Formula, Space group, Case, experiment, Functional, Remark, Result
PtLa4SeS2, "Imma, #74", "Imma-ordered, unlike-pair fraction 62%", -, MS0, -, electronic density of states near the Fermi level (within about 0.4 eV) 0.654 states/eV per atom
YbTlS2, "P63/mmc, #194", -, -, HSE06 hybrid DFT, -, atomic volume 25 Å³/atom
CaBa3Ge2O9, "P-3m1, #164", -, -, DFT (PBEsol), -, atomic volume 13 Å³/atom
SnVMo2Se8, "P3m1, #156", -, -, rev-vdW-DF2, -, density ρ 6.307 g/cc; nearest-neighbor distance averaged over all atoms 2.583 angstrom; unit-cell parameter a 3.486 angstrom; c 24.85 angstrom; average Mo-site bond length (6 nearest neighbors) 2.582 angstrom
LiNi3, "Pmm2, #25", -, -, HSE06 hybrid DFT, doubtful: it includes the strain energy of another functional's geometry, E_form 0.0 eV/atom
CdPb3Se4, "P4/mmm, #123", -, -, GFN1-xTB (tight binding), without LO-TO splitting, ω_max(Γ) 169 cm^-1
orthorhombic Bi2Se3, "Pnma, #62", [010]–[001] shear strain: +2.25%, "unstrained Bi2Se3 (tetradymite, R-3m): band gap = 0.27 eV (298 K)", PBE0-1/3, -, calculated minimum direct band gap 2.635 eV
MnRbSb, "P4/nmm, #129", -, "ordered moment = 4.22 μB (for Mn, at 9.9 K, by neutron diffraction)", rev-vdW-DF2, -, maximum atom-resolved spin moment 3.779 μ_B